Calculated properties

SrTe3 in P-421m, at 0.5 GPa; GLLB-SC; computed Eg^dir: 1.563 eV
rhombohedral Bi2Se3 in R-3m, +3% uniaxial strain along [1-100]; HSE06+D3; computed Eg^dir: 0.820 eV; strain energy Es: 5.647 meV per atom; σ_uniaxial (tensile > 0): 2.019 GPa [observed: unstrained Bi2Se3 (R-3m): optical gap 0.29 eV (295 K, onset of interband absorption in infrared transmittance)]
ScGaBr₆ in Fm3̄m, cubic, at the lattice parameters of YGaBr₆; PBEsol; computed Eg^dir: 0.219 eV
ordered Rb₂Se₀.₂₅S₀.₂₅Te₀.₅ in P2/m, monoclinic; PBEsol; computed Eg^dir: 1.780 eV
WSe3O12 in C2, +2% uniaxial strain along [001], other dimensions held; HSE06; computed Eg^dir: 1.476 eV; strain energy Es: 3.233 meV per atom; σ_uniaxial (tensile > 0): 5.970 GPa
cubic barium disilicide, +2.4% biaxial strain in (001), no Poisson relaxation; GW (G0W0@r2SCAN) (remark: doubtful); computed Eg^dir: 0.360 eV [observed: BaSi2 (Pnma): smallest direct gap 1.39 eV (film, 500 nm, 295 K, direct absorption edge from photocurrent spectrum)]
delafossite ScCuO₂ in R3̄m, rhombohedral; HSE06; computed Eg^dir: 3.713 eV; arithmetic mean of the Voigt and Reuss shear moduli: 48.94 GPa; Hill-averaged Young's modulus: 132.1 GPa; elastic constant C11: 226.2 GPa; elastic constant C12: 70.69 GPa; elastic constant C13: 97.38 GPa [observed: optical gap 3.88 eV (3-layer polytype, powder, UV-vis absorption spectra)]
Na₃SbF₆ in R3, rhombohedral; HSE06; computed Eg^dir: 5.595 eV; directionally averaged hole effective mass (harmonic mean): 5.458 mₑ